We ran r²SCAN on CsAlO$_{2}$ (space group Immm) and found that its electronic permittivity is 2.57, its lowest optical vibration at Γ is -52 cm⁻¹ and its highest vibration at Γ, with the longitudinal shift is 857 cm⁻¹.
When CuSe$_{2}$Br (space group P2$_{1}$/c) is calculated with HSE06+D3, the net magnetic moment is 0.00 μB/atom.
As measured, AlF3 (R-3c) has a formation enthalpy of -1504 kJ/mol, or -3.897 eV/atom (298 K). We ran r²SCAN on alpha-AlF$_{3}$ and found that its formation energy is -3.87 eV/atom.
When Tl$_{2}$PbI$_{4}$ (space group Cmmm) is calculated with r²SCAN+rVV10, the formation energy is -0.69 eV/atom.
When CsTa(BO3)2 (space group R-3m) (temperature: 300) is calculated with Boltzmann equation in PET-MAD, on a structure that the potential relaxed and DFT didn't, the mean lattice thermal conductivity at 300 K by the Boltzmann equation in a learned potential is 1.85 W/(m K), the lattice thermal conductivity in its best direction at 300 K by the Boltzmann equation in a learned potential is 2.50 W/(m K), the lattice thermal conductivity in its worst direction at 300 K by the Boltzmann equation in a learned potential is 0.53 W/(m K), the ratio of the best direction's lattice thermal conductivity to the worst's at 300 K by the Boltzmann equation in a learned potential is 4.76, the mean lattice thermal conductivity with one isotope of each element at 300 K by the Boltzmann equation in a learned potential is 1.86 W/(m K) and the mean width of the phonons, as a share of their frequency, at 300 K by the Boltzmann equation in a learned potential is 6.5 %.
When KBeBr$_{3}$ (space group Immm) is calculated with r²SCAN, the electronic permittivity is 2.83.
We ran r²SCAN+rVV10 on LiSn3Se4 (space group Pm-3m) and found that its formation energy is -0.62 eV/atom.
We ran GGA-PBEsol on Bi$_{2}$Pt$_{2}$O$_{7}$ pyrochlore and found that its static dielectric constant is 27.2.
We ran DD-r²SCANH with spin-orbit coupling on BaBiO$_{2}$I (space group Cmcm) and found that its calculated band gap is 4.55 eV.
We ran at 0 K, r²SCAN on ScAl$_{3}$N$_{4}$ (space group Pmn2$_{1}$) and found that its largest clamped Pockels coefficient r is 0.83 pm/V, its clamped n³r in the best direction is 8.6 pm/V and its largest clamped n³r over the permittivity along the field is 0.78 pm/V.
When AcAlGe2 (space group P-3m1) is calculated with r²SCAN, the volume is 24.7 Å³/atom.
We ran r²SCAN on B20 CoSi (space group P213) and found that its net magnetic moment is 0.00 μB/atom.
When BaZn2 (space group P6/mmm) is calculated with r²SCAN, the net magnetic moment is 0.00 μB/atom.
We ran isotropic Eliashberg theory in PBEsol on Ti3N2H (space group R3m) and found that its superconducting temperature by isotropic Eliashberg theory is 1.2 K.
When K2YInCl6 (space group Fm-3m) is calculated with r²SCAN+rVV10, the net magnetic moment is 0.00 μB/atom.
As measured, Rh2Al9 (P21/c) has a volume of 16.11 Å³/atom (diffraction). We ran r²SCAN on Rh2Al9 (space group P21/c) and found that its volume is 15.9 Å³/atom.
We ran r²SCAN+rVV10 on RbK2Au3As2 (space group R-3m) and found that its net magnetic moment is 0.00 μB/atom.
We ran r²SCAN+rVV10, averaged at 300 K on AuCrS2 (space group R-3m) and found that its mean hole mass is 0.67 mₑ.
In experiments on LuPO4 (I41/amd), the volume is 11.40 Å³/atom (diffraction). When LuPO$_{4}$ (space group Cmcm) is calculated with r²SCAN, the volume is 12.9 Å³/atom.
When CaMgPb$_{4}$H$_{2}$ (space group P4mm) is calculated with r²SCAN, the density is 8.26 g/cm³, the energy above competing phases is 92 meV/atom, the cohesive energy is 2.68 eV/atom and the states at Fermi level is 0.37 per eV per atom.
We ran PBEsol, for the best-conducting or the mean polarisation on Ti$_{3}$ZnC (space group Pm$\bar{3}$m) (wavelength: 633, thickness: 10) (remark: above a zero of ε1 at 0.59 eV that is too damped to count) and found that its energy of the lowest plasmon for the best-conducting or the mean polarisation is 15.69 eV.
We ran r²SCAN+rVV10 on BiNbSiO$_{6}$ (space group P312) and found that its net magnetic moment is 0.00 μB/atom.
We ran rev-vdW-DF2 on PI$_{3}$ (space group P6$_{3}$cm) and found that its volume is 38.3 Å³/atom.
We ran r²SCAN on Tb$_{3}$Te$_{4}$Br (space group Pnma) and found that its density is 6.95 g/cm³ and its energy above competing phases is 128 meV/atom.
When NaCdAs (space group Pnma) is calculated with GGA-PBE, the density is 4.97 g/cm³, the energy above competing phases is -86 meV/atom, the cohesive energy is 1.99 eV/atom and the states at Fermi level is 0.00 per eV per atom.
When Rb$_{2}$HgBr$_{2}$F$_{2}$ (space group I4/mmm) is calculated with r²SCAN+rVV10, the density is 5.22 g/cm³, the energy above competing phases is -30 meV/atom and the cohesive energy is 2.97 eV/atom.
We ran r²SCAN+D3 on BaN$_{2}$ (space group P4$_{2}$/mnm) and found that its width of the clear window above the lowest plasmon is 0.63 eV, its width of the hyperbolic range of photon energy is 0.43 eV, its chroma C* is 64, its lightness L* is 68, its redness a* is 19 and its yellowness b* is 62.
When MgCuAs (space group P4/nmm) is calculated with HSE, the calculated least direct gap is 0.41 eV.
When F6FeLi2Rb (space group R-3) is calculated with r²SCAN+U, the formation energy is -2.92 eV/atom.
We ran r²SCAN on LaFeN$_{2}$ (space group P3$_{1}$21) and found that its hole mass in the heaviest direction is 4.78 mₑ, its holes' distance to the next band at their edge is 0.04 eV, its electrons' least distance to the next band, among the states near their edge is 0.00 eV, its holes' least distance to the next band, among the states near their edge is 0.00 eV, its distance from the electrons' edge to the other spin's is 0.00 eV and its distance from the holes' edge to the other spin's is 0.00 eV.
When Lu$_{4}$PbC$_{2}$Sb (space group Pmma) is calculated with r²SCAN+rVV10, the highest plasma frequency of any direction is 5.31 eV and the difference between the highest and the lowest plasma frequency is 3.94 eV.
When LiPCl$_{6}$ (space group R$\bar{3}$) is calculated with r²SCAN, the calculated least direct gap is 2.35 eV.